First-principles data

Formula  Space group  Case  Theory  Remark  Result  measured
Mg1 O3 Zn2  Cm  O_i⁰, 36-site supercell  r²SCAN  -  calculated largest energy gap near the Fermi level 2.189 eV; calculated ε(lowest unoccupied) − ε(highest occupied) 2.189 eV  Mg1 O3 Zn2 (alloy, P63mc): band gap = 3.99 eV (film, optical transmission)
YScInN3  Imm2  (100) surface, 8.4 Å film  PBE  -  mean nearest-neighbor separation 2.215 angstrom; distance between the top and bottom atomic planes of the slab 6.668 angstrom; minimum nearest-neighbour distance 2.065 angstrom  -
Ge1 O8 Sn2 Zr1  I-4  -  PBEsol  doubtful: the cell and its end members may not have kept one structure  mixing energy relative to Zr3GeO8 and Sn3GeO8 in the I-42m structure 6.657 meV per atom  -
Mg5 O6 Zn1 (010)  Cmmm  thickness t = 19.0 Å  rigid-ion Morse (force field)  -  surface formation energy 1.10 J m-2  -
Co1 Fe1 (010)  Cmmm  thickness t = 12.0 Å  RPBE  doubtful: it includes the strain energy of another functional's geometry  surface formation energy 2.25 J m-2  -
Ag1 P2 S6 Sc1  P-31c  -  HSE06  -  calculated E_gap 2.98 eV  -
ordered ZnS0.5Te0.5 (11-20)  P3m1  thickness t = 4.0 Å  HSE06  -  calculated minimum vertical band gap 3.906 eV  -
B2 RuAl  Pm-3m  V substituting for Al, 1 in 16  PBEsol  -  D(E) averaged from about 0.4 eV below to about 0.4 eV above EF 0.683 states/eV per atom  -